Al2NBr (P-6m2) by DFT (LDA) → formation energy -0.74 eV atom⁻¹
MnFe (P4/mmm), -1.5% biaxial strain in the (100) plane by DFT (r2SCAN) (remark: doubtful) → calculated band-gap energy 0.00 eV
TaW4GeSi9 (I4mm) by vdW-DF-cx → electronic density of states near the Fermi level (within about 0.4 eV) 0.194 states/eV per atom
NbOsO4 (Cmmm), -1% uniaxial strain along [100] by DFT (r2SCAN) → electronic density of states near the Fermi level (within about 0.2 eV) 0.508 states/eV per atom, strain-induced change in total energy 1.382 meV/atom, stress along the uniaxial loading direction (positive for tension) -3.638 GPa
Zr2S3Se, isolated sheet, -0.8% biaxial strain in its plane by hybrid DFT (HSE06) → IP 7.28 eV
Mo2Se3Te (P3m1), +1.5% biaxial strain in the (0001) plane, other dimensions held by DFT (LDA) (remark: doubtful) → electron effective mass m* 0.67 m_e
PbSi7C4Ge4 (P3m1), at 5 GPa by DFT-PBEsol → relative volume change -5.808 %
nickel(II) aluminate spinel by PET-OMat-S (machine-learned potential) (remark: without LO-TO splitting) → highest Γ-point phonon frequency 741 1/cm; vs experiment: NiAl2O4 (alloy, Fd-3m): highest zone-centre phonon = 748 cm⁻¹ (nanostructure, Raman)
PdPb2 (I4/mcm), at 1 GPa by DFT-PBE → electronic density of states near the Fermi level (within about 0.2 eV) 0.482 states/eV per atom
In4P3As (R-3m), -1.6% biaxial strain in the (10-10) plane by MACE-MPA-0 (machine-learned potential) → cell volume per atom 21.3 Å³/atom
IrRh (P-3m1) by DFT-PBEsol → cell volume per atom 13.9 Å³/atom
ZnSnN2 (zinc tin nitride) (P-4m2) by PET-OMat-S+D3(BJ) (machine-learned potential) → total energy with respect to the R3m-ordered phase -94.14 meV/atom